Computed values

Task: estimate the HSE06@PBE result for Hg2CdTe3 in No. 5 (ε_biaxial = -1.2%, strain plane (001) in the ordered-cell basis).
Answer: calculated max. energy gap near EF 1.093 eV and calculated ε(lowest unoccupied) − ε(highest occupied) 1.093 eV

Q: What does r2SCAN give for S substituting for As in In2PAs in R3m (1 in 7)?
A: The calculated max. energy gap near EF is 0.485 eV and the calculated ε(lowest unoccupied) − ε(highest occupied) is 0.000 eV.

Q: What does HSE06 give for wurtzite MgO in P63mc?
A: The calculated max. energy gap near EF is 5.007 eV and the calculated ε(lowest unoccupied) − ε(highest occupied) is 5.007 eV.
As measured, MgO (Fm-3m) has a band gap of 7.7 eV (approximate).

Q: What does PBE give for a P dopant on a S site (PS) in a sheet of Ge2SSe (25% P-doped, at an in-plane biaxial strain of -1.2%)?
A: The calculated max. energy gap near EF is 0.878 eV and the calculated ε(lowest unoccupied) − ε(highest occupied) is 0.000 eV.

Q: What does PBE0@PBE give for CaMgO4 in No. 14?
A: The calculated max. energy gap near EF is 6.619 eV and the calculated ε(lowest unoccupied) − ε(highest occupied) is 6.619 eV.

Task: estimate the HSE03 result for cobalt gallate (CoGa2O4) in No. 141.
Answer: calculated max. energy gap near EF 3.016 eV, calculated ε(lowest unoccupied) − ε(highest occupied) 3.016 eV and largest on-site spin moment 2.698 Bohr magnetons
Experiment gives CoGa2O4 (spinel, Fd-3m) an optical gap of 3.55 eV (single crystal, ellipsometry).

Q: What does PBE0 give for a Zr dopant on a Ti site (ZrTi) (site 1 of 2) in TiSiC2 in No. 156 (substitution level 1/8)?
A: The calculated max. energy gap near EF is 2.403 eV and the calculated ε(lowest unoccupied) − ε(highest occupied) is 2.403 eV.

Q: What does rev-vdW-DF2 give for WMoSeTe3 in No. 156?
A: The calculated max. energy gap near EF is 0.625 eV and the calculated ε(lowest unoccupied) − ε(highest occupied) is 0.625 eV.

Task: estimate the HSE06 result for a N dopant on an O site (NO) (next to 4 Zn) in MgCdZn2O4 in No. 156 (substitution level 1/16).
Answer: calculated max. energy gap near EF 1.071 eV, calculated ε(lowest unoccupied) − ε(highest occupied) 0.000 eV, total magnetic moment per cell 1 Bohr magnetons and largest on-site spin moment 0.461 Bohr magnetons

Task: estimate the PBEsol result for a Cu dopant on a Mg site (CuMg) in ilmenite magnesium metastannate (substitution level 1/8).
Answer: calculated max. energy gap near EF 0.989 eV and calculated ε(lowest unoccupied) − ε(highest occupied) 0.000 eV
In experiments on MgSnO3 (phase not stated), the optical gap is 3.38 eV (film, direct allowed, spray-deposited from 1:1 Mg:Sn solution, annealed at 500 C, Tauc plot).

Task: estimate the HSE06@PBE result for Al2SeS in No. 187.
Answer: calculated max. energy gap near EF 1.906 eV and calculated ε(lowest unoccupied) − ε(highest occupied) 1.906 eV

Q: What does PBE+D3(BJ) give for a P dopant on a S site (PS) in demicheleite-(I) (bismuth sulfide iodide) (substitution level 1/8)?
A: The calculated max. energy gap near EF is 1.193 eV and the calculated ε(lowest unoccupied) − ε(highest occupied) is 0.201 eV.
In experiments on undoped BiSI (Pnma), the band gap is 1.51 eV (powder, diffuse reflectance).

Task: estimate the PBE result for Ga2AlPAs2 in No. 6.
Answer: calculated max. energy gap near EF 0.929 eV and calculated ε(lowest unoccupied) − ε(highest occupied) 0.929 eV

Q: What does r2SCAN give for a F dopant on an O site (F_O) (3-fold site) in silver orthovanadate (Ag3VO4) in No. 2 (substitution level 1/16)?
A: The calculated max. energy gap near EF is 0.905 eV and the calculated ε(lowest unoccupied) − ε(highest occupied) is 0.000 eV.

Task: estimate the r2SCAN+D3(BJ)-ATM result for a Br dopant on a S site (BrS) (site 3 of 3) in zirconium trisulfide (ZrS3) in No. 11 ((001)-oriented, in-plane biaxial strain of +2%, 1 of 24 sites doped).
Answer: calculated max. energy gap near EF 0.357 eV and calculated ε(lowest unoccupied) − ε(highest occupied) 0.000 eV
In experiments on undoped ZrS3 (ZrSe3 type, P21/m), the optical gap is 2.08 eV (single crystal, indirect exciton gap, E perpendicular to b, optical absorption).

Q: What does PBEsol give for a Pb dopant on an Ag site (PbAg) in rock-salt silver(I) chloride (substitution level 1/16)?
A: The calculated max. energy gap near EF is 0.932 eV and the calculated ε(lowest unoccupied) − ε(highest occupied) is 0.000 eV.
Experiment gives undoped AgCl (NaCl structure, Fm-3m) a band gap of 3.25 eV (indirect, at low temperature).